Computed values

With r2SCAN meta-GGA, we obtain for LuCo2B2C in I4/mmm a cell volume per atom of 10 A^3/atom.
Calculations on CdIn3Sb4 in P-43m with r2SCAN meta-GGA yield a cell volume per atom of 35 A^3/atom.
Calculations on Na2Hg3PbBi4 in P4/mmm with r2SCAN meta-GGA yield a cell volume per atom of 29 A^3/atom.
Calculations on SbAsO2F2 in P-1 with r²SCAN+D4 yield a cell volume per atom of 16 A^3/atom.
With r2SCAN meta-GGA, we obtain for BaAu5 in P6/mmm a cell volume per atom of 22 A^3/atom. Experiment gives it a volume of 21.23 Å³/atom (diffraction).
With r2SCAN meta-GGA, we obtain for Pd2PtAg in Cmmm a cell volume per atom of 15 A^3/atom.
Calculations on ordered Cs0.5Li0.5I in Cmc21 with r²SCAN+rVV10 yield a cell volume per atom of 39 A^3/atom.
With r2SCAN meta-GGA, we obtain for ZrBeZn in P63mc a cell volume per atom of 15 A^3/atom.